First-principles data

[DFT-PBEsol] Sc6Ru4FeCo [P4/mmm], +2% uniaxial strain along [100]: net moment = 0.12 μB per atom
[MS2] monoclinic VI3 [C2/m, no. 12]: net moment = 0.50 μB per atom [experiment: VI3 (R-3): saturation moment per atom = 0.3 μB (magnetization)]
[TM] D022 Pt3V, spins alternating (101) planes: net moment = 0.00 μB per atom [experiment: Pt3V (I4/mmm): saturation moment per atom = 0.025 μB (4.2 K, high-field magnetization to 150 kOe)]
[SCAN] RbMgCrCl6 [P312]: net moment = 0.33 μB per atom
[DFT (LDA)] trigonal IrMo2O6 [P-3m1, no. 164], at 7.5 GPa (remark: not the ground state): net moment = 0.39 μB per atom
[HLE16] C12H20CoN2O12 [C2/m]: net moment = 0.06 μB per atom
[DFT-PBEsol] tetragonal PdCo2Fe5 [I-4m2, no. 119] (remark: doubtful: the cells may differ in a second way, such as a distortion that only some of them made, so their differences needn't come from the stated change): net moment = 2.08 μB per atom
[optB86b-vdW] trigonal Fe2NbSr3O9 [P-3m1, no. 164]: net moment = 0.42 μB per atom